DFT results

Task: estimate the PET-OMat-S (machine-learned potential) result for triclinic AlScMnS<sub>2</sub>Se<sub>2</sub> [P1].
Answer: elastic Debye temperature θ<sub>D</sub> 201.0 K

Q: What does r²SCAN give for tetragonal NiPt<sub>2</sub>W [I4/mmm]?
A: The softest optical mode frequency at q = 0 (negative if unstable) is 112.5 1/cm.

Q: What does r2SCAN+D3(BJ) give for monoclinic Ta<sub>2</sub>PtS<sub>4</sub>Se<sub>2</sub> [C2/m]?
A: The lattice parameter a is 12.18 Å, the unit-cell parameter b is 3.305 Å, the lattice constant c is 9.962 Å, the density ρ is 7.698 g/cm³, the average nearest-neighbour interatomic distance is 2.423 Å and the conventional unit cell angle β is 114.9 degrees.

Task: estimate the DFT-LDA result for rhombohedral BaSrNBr [R-3m].
Answer: formation energy from the elements -1.80 eV atom⁻¹

Q: What does PET-OMat-S (machine-learned potential) give for tetragonal CuCdLa<sub>2</sub> [P4/mmm]?
A: The V/N is 27.4 Å3/atom.

Q: What does GGA-PBEsol give for trigonal RuInAgH<sub>6</sub> [P312]?
A: The formation energy from the elements is 0.08 eV atom⁻¹.

Task: estimate the GGA-PBEsol result for CsRb2NbSe3Te [Cm] (+2% uniaxial strain along [010]) (remark: without LO-TO splitting).
Answer: ω<sub>max</sub>(Γ) 317 1/cm

Q: What does GGA-PBEsol give for monoclinic In2AlGaN3As [Cm] (remark: without LO-TO splitting)?
A: The ω<sub>max</sub>(Γ) is 578 1/cm.

Task: estimate the PET-OMAD-S+D3(BJ) (machine-learned potential) result for monoclinic SnGeSSe<sub>3</sub> [Pm].
Answer: formation energy from the elements -0.31 eV atom⁻¹

Q: What does GGA-PBEsol give for triclinic V<sub>2</sub>Mn<sub>3</sub>O<sub>8</sub> [P-1]?
A: The V/N is 12.6 Å3/atom.
In experiments on V2Mn3O8 (Cmce), the volume is 11.99 Å³/atom (diffraction).

Task: estimate the PET-OMAD-S (machine-learned potential) result for AgInTe2 [I-42d].
Answer: G<sub>H</sub> 16.17 GPa, Young's modulus (Voigt–Reuss–Hill average) 42.75 GPa, elastic constant C<sub>11</sub> 53.11 GPa, elastic constant C<sub>12</sub> 33.37 GPa, elastic constant C<sub>13</sub> 33.27 GPa and elastic constant C<sub>33</sub> 53.77 GPa

Task: estimate the mBEEF result for hexagonal ZnAu [P-6m2] (fixed AuAl cell).
Answer: computed VBM–CBM gap 0.00 eV
When unstrained ZnAu (CsCl type, Pm-3m) is measured, the band gap is 0 eV (a metal, no gap).

Q: What does r²SCAN give for rhombohedral GaNiSb [R-3m]?
A: The ab-plane electron-phonon resistivity at 300 K is 15.83 μΩ·cm, the phonon-induced electrical resistivity in the c direction at 300 K is 15.95 μΩ·cm, the electron-phonon coupling constant λ is 0.452 and the electronic mean free path ℓ at 300 K is 8.270 nm.

Task: estimate the mBEEF result for rhombohedral YScO<sub>3</sub> [R-3].
Answer: computed minimum direct band gap 5.151 eV

Q: What does vdW-DF-cx give for hexagonal Ti<sub>6</sub>Se<sub>5</sub>O [P-62m] (remark: doubtful: it includes the strain energy of another functional's geometry)?
A: The ΔE<sub>mix</sub> vs. P-6m2 TiO and P-6m2 TiSe is 168.0 meV atom⁻¹.

Task: estimate the vdW-DF-C09 result for tetragonal K<sub>2</sub>Cs<sub>2</sub>OCl<sub>2</sub> [I4/mmm].
Answer: formation energy from the elements -2.02 eV atom⁻¹